| Formula | Space group | Method | Result | observed |
|---|---|---|---|---|
| zinc-blende BeTe | - | r²SCAN+rVV10 | mass per unit volume 5.06 g/cm³; decomposition energy (negative if stable) -461 meV per atom; E_coh per atom 3.66 eV atom⁻¹ | density = 5.09 g/cm³ (zincblende, calculated density), cohesive energy = 661 kJ/mol (heats of formation) |
| MgTiN2 | R-3m | a search for surface states (r²SCAN+rVV10) | theoretical in-gap extent of unoccupied surface states below the bulk CBM 0.00 eV; theoretical extent of occupied surface states into the band gap 0.00 eV; theoretical energy range of the band gap covered by surface states 0.00 eV | - |
| Fe8Co2Ga | C2/m | r²SCAN | elongation of the Wulff polyhedron 1.029; flatness of the minimum-surface-energy crystal shape 1.03; weighted surface energy of the Wulff shape 2.37 J/m²; formation energy E_f of 5 nm NPs 0.125 eV atom⁻¹; ECS sphericity 0.96 | - |
| CaB6 | Pm-3m | r²SCAN | cell volume per atom 10 Å³ per atom | volume = 10.17 Å³/atom (diffraction) |